We ran HSE06 on orthorhombic MoPO4 (Cmcm) and found that its calculated minimum vertical gap between the valence and conduction bands is 3.31 eV.

When Cs<sub>2</sub>SiSe<sub>4</sub> (C2/m, monoclinic) is calculated with HSEsol, the calculated minimum vertical gap between the valence and conduction bands is 2.94 eV, the calculated SOC-corrected band gap is 2.89 eV, the calculated density is 4.14 g/cm3 and the E<sub>compound</sub> − E<sub>competing</sub> phases is -24 meV/atom.

When ZnTe2 (P-421m) is calculated with HSE06, the calculated minimum vertical gap between the valence and conduction bands is 1.86 eV.

When CaIn2Se4 (Fddd) is calculated with HSE06+D3, the calculated minimum vertical gap between the valence and conduction bands is 2.55 eV, the calculated SOC-corrected band gap is 2.46 eV, the calculated density is 5.28 g/cm3 and the E<sub>compound</sub> − E<sub>competing</sub> phases is 10 meV/atom.

When LaYB<sub>2</sub>O<sub>6</sub> (P-1, triclinic) is calculated with HSE06, the calculated minimum vertical gap between the valence and conduction bands is 6.74 eV.

When CuHg<sub>2</sub>PCl<sub>2</sub> (Fdd2, orthorhombic) is calculated with HSE06, the calculated minimum vertical gap between the valence and conduction bands is 2.49 eV and the calculated density is 5.57 g/cm3.

We ran HSE06 on Cd<sub>4</sub>(SH)S<sub>3</sub>Cl (P2<sub>1</sub>/m, monoclinic) and found that its calculated minimum vertical gap between the valence and conduction bands is 2.60 eV and its calculated SOC-corrected band gap is 2.59 eV.

We ran HSE06 on ordered Na<sub>0.5</sub>Li<sub>0.5</sub>SnN (Pm, monoclinic) and found that its calculated minimum vertical gap between the valence and conduction bands is 2.27 eV.

When Li2IrO3 (P-1) is calculated with HSE06, the calculated minimum vertical gap between the valence and conduction bands is 1.61 eV and the calculated SOC-corrected band gap is 1.52 eV. Measurements on Li2IrO3 (C2/m) find a band gap of 0.34 eV (optical conductivity onset).

We ran HSE06 on cuspidine-type La<sub>4</sub>Ga<sub>2</sub>O<sub>9</sub> and found that its calculated minimum vertical gap between the valence and conduction bands is 5.33 eV and its calculated SOC-corrected band gap is 5.32 eV.

We ran HSE06 on cadmium diphosphide (CdP<sub>2</sub>) (Pna2<sub>1</sub>, orthorhombic) and found that its calculated minimum vertical gap between the valence and conduction bands is 2.43 eV and its calculated SOC-corrected band gap is 2.11 eV. Experimentally, CdP2 (P43212) has a band gap of 2.02 eV (single crystal, 293 K). Experimentally, CdP2 (phase not stated) has a band gap of 2.02 eV.

When calcium metaborate(I) is calculated with HSE06, the calculated minimum vertical gap between the valence and conduction bands is 7.38 eV.

When Li2FeTiO4 (Imma) is calculated with r2SCAN+U, the calculated minimum vertical gap between the valence and conduction bands is 1.02 eV.

When BaCdTe2 (I4/mcm) is calculated with HSE06, the calculated minimum vertical gap between the valence and conduction bands is 1.96 eV.

When Mg3ZnO4 (Pmn21) is calculated with HSE06, the calculated minimum vertical gap between the valence and conduction bands is 4.51 eV, the calculated density is 3.55 g/cm3 and the E<sub>compound</sub> − E<sub>competing</sub> phases is 65 meV/atom.

We ran HSE06 on ordered Cs<sub>0.5</sub>Rb<sub>0.5</sub>ScO<sub>2</sub> (Pc, monoclinic) and found that its calculated minimum vertical gap between the valence and conduction bands is 5.13 eV.

When Sc<sub>2</sub>HfO<sub>5</sub> (Cmcm, orthorhombic) is calculated with HSE06, the calculated minimum vertical gap between the valence and conduction bands is 6.71 eV, the calculated density is 5.40 g/cm3 and the E<sub>compound</sub> − E<sub>competing</sub> phases is 0 meV/atom.

When Cs<sub>3</sub>BS<sub>3</sub> (R-3c, rhombohedral) is calculated with r2SCAN0, the calculated minimum vertical gap between the valence and conduction bands is 4.04 eV, the calculated SOC-corrected band gap is 4.03 eV, the calculated density is 3.23 g/cm3 and the E<sub>compound</sub> − E<sub>competing</sub> phases is 38 meV/atom.

We ran HSE06 on LiHg<sub>2</sub>AlO<sub>4</sub> (Pc, monoclinic) and found that its calculated minimum vertical gap between the valence and conduction bands is 3.34 eV.

When K<sub>2</sub>PbZnO<sub>4</sub> (Pc, monoclinic) is calculated with HSE06, the calculated minimum vertical gap between the valence and conduction bands is 2.48 eV.

When germanium(II) fluoride (GeF<sub>2</sub>) (P2<sub>1</sub>2<sub>1</sub>2<sub>1</sub>, orthorhombic) is calculated with HSE06, the calculated minimum vertical gap between the valence and conduction bands is 5.56 eV and the calculated SOC-corrected band gap is 5.15 eV.

We ran HSE06 on SnGeSeS (Pmc21) and found that its calculated minimum vertical gap between the valence and conduction bands is 1.49 eV and its calculated SOC-corrected band gap is 1.23 eV.

When SrAg<sub>2</sub>SiTe<sub>4</sub> (I-42m, tetragonal) is calculated with r²SCAN, the calculated minimum vertical gap between the valence and conduction bands is 0.18 eV.

We ran HSE06 on Cu<sub>2</sub>AsPS<sub>4</sub> (Pmn2<sub>1</sub>, orthorhombic) and found that its calculated minimum vertical gap between the valence and conduction bands is 1.01 eV.